First-principles data

| compound | space group | theory | energy of formation [eV per atom] | lab value |
|---|---|---|---|---|
| TiCl4 | P21/c | r²SCANh | -1.86 | - |
| cubic Sb2O3 | - | DFT (PBE) | -1.27 | formation enthalpy = -708.8 kJ/mol, or -1.469 eV/atom (cubic, 298 K) |
| half-Heusler MnPtSn | F-43m | vdW-DF-cx | -0.26 | - |
| B2 YAg | - | revPBE+D3 | -0.30 | formation enthalpy = -53.6 kJ/mol |
| Tl2CeP2S7 | P21/c | r²SCAN+rVV10 | -0.90 | - |
| BaAl4Se7 | Pc | DFT (r2SCAN) | -1.30 | - |
| Fe2BP3O12 | P63/m | r²SCANh | -2.31 | - |
| alpha-PbAlO(BO3) | - | HSEsol | -2.46 | - |
| perovskite TbMnO3 | - | RPBE | -2.49 | - |
| TaPt3 | P21/m | r²SCAN+D3 | -0.78 | - |
| KNb3O8 | Cmcm | rVV10 | -2.81 | - |
| NH6AsO4 | I-42d | vdW-DF2 | -0.79 | formation enthalpy = -1059.8 kJ/mol (single crystal, 298.15 K) |
| ZrSnS3 | Pnma | MS2 | -1.23 | - |
| Cs2PdSe8 | I41/acd | DFT (r2SCAN) | -0.59 | - |
| AgBiP2S6 | P-1 | r²SCAN+D3 | -0.35 | - |
| TlCl | Pm-3m | r²SCAN+rVV10, corrected for spin-orbit coupling | -1.12 | formation enthalpy = -49.37 kcal/mol (298 K) |
| V2CAs | P63/mmc | BEEF-vdW | -0.49 | - |
| MgB4 | Pnma | SCAN | -0.16 | formation enthalpy = -71.93 kJ/mol (calorimetry) |
| Ti3O5(OH)2 | C2/m | HSEsol | -2.67 | - |
| langasite-type Sr3Ga3TaSi2O14 | - | PBE0 | -2.80 | - |
| In(OH)3 | R-3 | BEEF-vdW | -1.20 | In(OH)3 (Im-3): formation enthalpy = -895 kJ/mol (298 K) |
| orthorhombic K2SO4 | - | DFT (r2SCAN) | -2.05 | formation enthalpy = -1434 kJ/mol (298 K) |
| Pd3P2S8 | P-3m1 | DFT (PBEsol) | -0.35 | - |
| TlAgTe2 | I-4m2 | DFT-LDA | 0.02 | formation enthalpy = -71.51 kJ/mol, or -0.1853 eV/atom (298 K, EMF) |